Calculated properties

- PtNi4 [I4/m, tetragonal], uniaxial strain ε = -4.5% along [110]: SevenNet-0 (machine-learned potential) volume 12 Å³ per atom
- CaAuAl [P-62m, hexagonal]: LDA volume 20 Å³ per atom
- WPtCd [P4/nmm, tetragonal], -1.5% (001) biaxial strain: SG4 volume 16 Å³ per atom
- La3InO [P4/mmm, tetragonal]: LAK (remark: doubtful: it relaxed to a cell whose proportions differ from the given one's by over 8%) volume 28 Å³ per atom
- Ag2CuSn [Pmmm, orthorhombic]: HSE06 (remark: doubtful: it relaxed to a cell whose proportions differ from the given one's by over 8%) volume 18 Å³ per atom
- GeBi2SeTe3 [R3m, rhombohedral], +2.4% (11-20) biaxial strain: r²SCAN+rVV10 volume 32 Å³ per atom
- LaIr3Pt2 [P6/mmm, hexagonal]: PBEsol+U volume 18 Å³ per atom
- MgSc2HfO6 [R3]: r2SCAN volume 12 Å³ per atom
- In2AlSbAs2 [Cm, monoclinic]: vdW-DF3-opt2 volume 29 Å³ per atom
- CsCa4As3 [P4/mmm, tetragonal]: MS0 volume 37 Å³ per atom
- HfNbCr4 [F-43m, cubic], +1.5% (110) biaxial strain: HSE06 volume 14 Å³ per atom
- HfZr2C [C2/c, monoclinic]: PBEsol volume 18 Å³ per atom
- SnGe [R-3m, rhombohedral], at p = 0.5 GPa: PET-MAD-S 1.6 (machine-learned potential) volume 29 Å³ per atom
- Sn4S7Te [Pm, monoclinic]: rVV10 volume 25 Å³ per atom
- WC-type NbN, -2% (10-10) biaxial strain: LDA volume 10 Å³ per atom [lab value: unstrained NbN (P-6m2): volume 10.44 Å³/atom (diffraction)]
- β-TaNO [P21/c], +1% biaxial strain in the (001) plane: r2SCAN volume 11 Å³ per atom [lab value: unstrained TaNO (P21/c): volume 10.76 Å³/atom (diffraction)]
- ZrNbCGe [P-3m1, trigonal]: PET-MAD-S 1.6 (machine-learned potential) volume 15 Å³ per atom
- InGaPSb [R3m, rhombohedral]: PBEsol volume 27 Å³ per atom
- Ba2Au3 [R-3m]: r2SCAN volume 32 Å³ per atom
- Cs2SbOF5 [I4mm, tetragonal]: SevenNet-l3i5 (machine-learned potential) volume 23 Å³ per atom
- Cu2HgTiSSe3 [Cm]: r²SCAN+SOC volume 22 Å³ per atom
- LiCu3TiS4 [P-43m, cubic]: HISS volume 19 Å³ per atom
- Rb2CuAuC4 [Pmmm, orthorhombic], at p = 1 GPa: LDA (remark: doubtful: it relaxed to a cell whose proportions differ from the given one's by over 8%) volume 22 Å³ per atom
- CdPbSeTe [P3m1, trigonal], at p = 1.5 GPa: rVV10 volume 33 Å³ per atom
- MgRh2NiC [P4/mmm]: PBEsol volume 12 Å³ per atom
- AlP [P42/mnm, tetragonal]: PET-OMat-S (machine-learned potential) volume 22 Å³ per atom
- SrPb2Te3 [P-3m1, trigonal]: LDA volume 33 Å³ per atom
- TlHfS2Cl [P21/m, monoclinic]: OFR2 volume 25 Å³ per atom
- TiNbMo4 [P-3m1]: LDA volume 15 Å³ per atom
- NiAlGe [F-43m, cubic], at p = 12 GPa: N12 volume 13 Å³ per atom
- Mg3Zr [P-6m2, hexagonal]: PET-OMat-S (machine-learned potential) volume 22 Å³ per atom
- Ba10CaLa [I4/mmm, tetragonal]: r²SCAN+SOC volume 60 Å³ per atom